Q: What does PBE+D3(BJ) give for TiSnS4 in #156?
A: The mean atomic volume is 20.6 Å3/atom.

Q: What does DFT (PBEsol) give for CdCuZnTe3 in Imm2 (+0.5% uniaxial strain along [010])?
A: The unit cell dimension a is 4.277 Å, the lattice parameter b is 4.330 Å, the cell length c is 18.50 Å, the mass density is 6.049 g cm⁻³, the average nearest-neighbour interatomic distance is 2.608 Å and the shortest Cd–neighbor distance in the first coordination shell is 2.785 Å.

Task: estimate the PBE+D3(BJ) result for NbMoSe2S2 in #156 (ε_[1-100] = -0.5%, uniaxial).
Answer: mean atomic volume 19.1 Å3/atom

Task: estimate the GFN1-xTB (tight binding) result for Ti3ReSe8 in #187 (at 0.5 gigapascals) (remark: doubtful: it relaxed to a cell whose proportions differ from the given one's by over 8%).
Answer: D(E) averaged from about 0.4 eV below to about 0.4 eV above EF 0.917 states/eV per atom

Task: estimate the r2SCAN meta-GGA result for Sc2InAlO6 in R3 (at 2 GPa).
Answer: unit cell dimension a 5.222 Å, cell length c 13.94 Å, mass density 4.961 g cm⁻³, average nearest-neighbour interatomic distance 1.972 Å, shortest O–neighbor distance in the first coordination shell 1.900 Å and longest O bond length in the first coordination shell 2.275 Å

Task: estimate the vdW-DF2 result for Hf2NSe in #25.
Answer: formation energy from the elements -1.08 eV/atom

Q: What does PBE0@PBE give for Cs4BiTaCl12 in R-3m (+1% biaxial strain in the (0001) plane)?
A: The calculated band gap Eg is 3.09 eV.

Q: What does DFT (PBE) give for TaGe2 in P6222?
A: The D(E) averaged from about 0.2 eV below to about 0.2 eV above EF is 0.377 states/eV per atom.

Task: estimate the DFT (PBE) result for dhcp Al (+1% isotropic strain within the (0001) plane).
Answer: unit cell dimension a 2.882 Å, cell length c 9.342 Å, mass density 2.667 g cm⁻³, average nearest-neighbour interatomic distance 2.868 Å, shortest Al–neighbor distance in the first coordination shell 2.868 Å and longest Al bond length in the first coordination shell 2.882 Å
When unstrained Al (phase not stated) is measured, the density is 2720 kg/m³ (150 K).

Q: What does PBE0@PBE give for FeSi-type RuSi in P213 (+0.75% biaxial strain in the (110) plane) (remark: doubtful: the step to a band edge, which was taken from another method's bands, may not hold here)?
A: The calculated band gap Eg is 0.82 eV.
Experiment gives unstrained RuSi (P213) a band gap of 0.31 eV (activated resistivity).

Q: What does PBE+D3(BJ) give for HfZrSe4 in #12 (+0.5% isotropic strain within the (100) plane)?
A: The unit cell dimension a is 13.72 Å, the lattice parameter b is 3.751 Å, the cell length c is 6.484 Å, the mass density is 6.612 g cm⁻³, the average nearest-neighbour interatomic distance is 2.675 Å and the shortest Hf–neighbor distance in the first coordination shell is 2.671 Å.

Q: What does HSEsol give for a sheet of TiF3 (+1% biaxial strain in its plane) (remark: doubtful: this k-mesh is coarse for a metal)?
A: The VBM depth below vacuum is 6.79 eV.